Benchmark for K3EuSi3O8(OH)2 (Pnma)

### Volume
| source | value | notes |
|---|---|---|
| r2SCAN meta-GGA | 14.04 Å³/atom | calculated |
| expt. | 14.10 Å³/atom | 293 K, diffraction |